Computed values

With HSE06, we obtain for LiRh₂Ga [Fm-3m] (remark: without LO-TO splitting) a highest zone-center phonon of 448 cm⁻¹.
With HSE06, we obtain for Ca3Zn [Pm-3m] a calculated band gap of 0.00 eV.
In experiments on KICl2 (P21/c), the volume is 33.47 Å³/atom (diffraction). Calculations on potassium dichloroiodate [C2/c] with PET-MAD-S 1.6 (machine-learned potential) yield a volume of 37.7 Å³ per atom.
Calculations on SrMgZn₂Ge₂ [P-3m1] (-2.4% (0001) biaxial strain, out-of-plane dimension fixed) with PBEsol (remark: doubtful: two programs disagree under PBEsol) yield an energy relative to the unstrained cell of 13.84 meV/atom.
Calculations on ordered Cd₀.₅Hg₀.₅Se [Cm] with sX-LDA yield a calculated band gap of 0.59 eV.
With r2SCAN, we obtain for ordered Cd₀.₅Hg₀.₅Te [R3m] a lowest optical phonon at the zone centre (negative if imaginary) of 18.22 cm⁻¹.
In experiments on unstrained BaHfN2 (P4/nmm), the band gap is 2.17 eV (polycrystal, optical absorption edge). Calculations on BaHfN2 [I-42d] (on the lattice of BaTiN2) with M05-2X yield a calculated band gap of 5.88 eV.
Calculations on TlAsF4 [C2] with r2SCAN yield a lattice constant c of 6.306 Å, a density of 5.257 g/cm³, a mean distance to the nearest neighbour of 1.988 Å and a β of the conventional cell of 108.8 °.
Calculations on Ba₂TiMnSe₆ [P-3m1] (under biaxial strain of +0.75% in the (0001) plane) with r2SCAN (remark: not the ground state) yield a magnetic moment of 0.30 μB per atom.
With r2SCAN, we obtain for Zr₂P₂TeSe [Imm2] (remark: without LO-TO splitting) a highest zone-center phonon of 308 cm⁻¹.
Calculations on manganese disilicide [Fm-3m] with r2SCAN (remark: without LO-TO splitting) yield a highest zone-center phonon of 350 cm⁻¹.
Calculations on WPtMo₂S₈ [P-6m2] with r²SCAN+D3(BJ) yield a lowest optical phonon at the zone centre (negative if imaginary) of 16.72 cm⁻¹.